Formula & Symmetry & System & Method & Result & experimental value \\
\hline
scheelite-type silver pertechnetate & I4$_1$/a, #88 & uniaxial strain ∥ [001]: +3%, transverse dimensions constant & r2SCAN meta-GGA & hole effective mass (harmonic mean over directions) 2.337 mₑ; strain energy per atom 2.281 meV per atom; stress along the uniaxial loading direction (positive for tension) 1.698 GPa & - \\
Ga$_2$InB$_3$P$_6$ & P3m1, #156 & - & rev-vdW-DF2 & ΔE$_f$ 0.17 eV per atom & - \\
AgHgVF6 & P-31c & - & r2SCAN meta-GGA & total magnetic moment per atom 0.22 μB per atom & - \\
Hf$_2$ZrSi$_3$N$_8$ & P1, #1 & - & DFT (PBEsol) & average electron effective mass 1.02 mₑ & - \\
Cd$_2$SeTe & P3m1, #156 & - & DFT-LDA & V/N 29.8 Å^3/atom & - \\
CoNiSi$_4$ & R-3m, #166 & +2% (0001) biaxial strain & GFN1-xTB (tight binding) & V/N 14.5 Å^3/atom & - \\
NbSnS$_2$ & P6$_3$/mmc, #194 & under 6 GPa pressure & PET-OMAD-S (machine-learned potential) & V/N 19.1 Å^3/atom & NbSnS2 (P63/mmc) at ambient pressure: volume = 20.78 Å³/atom (diffraction) \\
CuAlO$_2$ (copper(I) aluminate) & R3m, #160 & - & rigid-ion Morse (force field) & wavenumber of the lowest-lying optical phonon at the Brillouin zone centre (negative if imaginary) 120.8 cm-1 & - \\